Crystal  Symmetry  Case  Functional  Result  expt.
monoclinic Ti2P2O9  P2_1/c  uniaxial strain ε = +0.8% along [010]  HSE06  computed direct band gap 4.773 eV  -
hexagonal MnCoP  P-62m  -  r2SCAN  V/N 11.3 Å^3/atom  MnCoP (Pnma): volume = 11.63 Å³/atom (diffraction)